[PET-OMat-S (machine-learned potential)] L10 NiFe: volume = 11.2 Å³/atom [experiment: volume 11.49 Å³/atom (diffraction)]
[PET-OMat-S (machine-learned potential)] TiCrBr6, freestanding sheet: formation energy = -1.18 eV/atom